First-principles data

- CsCoF3 (P63/mmc): r2SCAN+U volume 18 Å³/atom [expt.: CsCoF3 (R-3m): volume = 16.69 Å³/atom (diffraction)]
- CaNiV2O5 (C2221): r2SCAN+U density 4.98 g/cm³
- K2CuZnSb2 (P-6m2): r2SCAN+rVV10 formation energy -0.4 eV/atom
- TaCr2 (P63/mmc): r2SCAN meta-GGA magnetic moment 0.0 μB/atom
- chalcopyrite ZnSiP2 (I-42d): HSE06 hybrid DFT calculated band gap 2.0 eV [expt.: band gap = 2.07 eV (chalcopyrite, 298 K, pseudodirect, possibly indirect)]
- Tl2ScInSe4 (P2/m): r2SCAN+rVV10 formation energy -1.0 eV/atom
- FeTi2O5 (Cmcm): DFT (PBE) formation energy -2.5 eV/atom
- Cs3AuO (caesium auride oxide) (Pm-3m): HSE06 hybrid DFT calculated least direct gap 0.89 eV
- BeWN2 (R3m): DFT (PBE) formation energy -0.8 eV/atom
- MnCrGeO6 (Amm2): r2SCAN+U (remark: the magnetic order is undecided) largest atomic moment 2.59 μB, magnetisation 0.00 T, size of the spin polarisation at Fermi level 0.0 %, lead of parallel spins over the best other order -7 meV per magnetic atom
- Cs3AuO3 (C2/m): HSE06 hybrid DFT formation energy -0.9 eV/atom
- GaSBr (Pca21): DFT (PBE) formation energy -0.8 eV/atom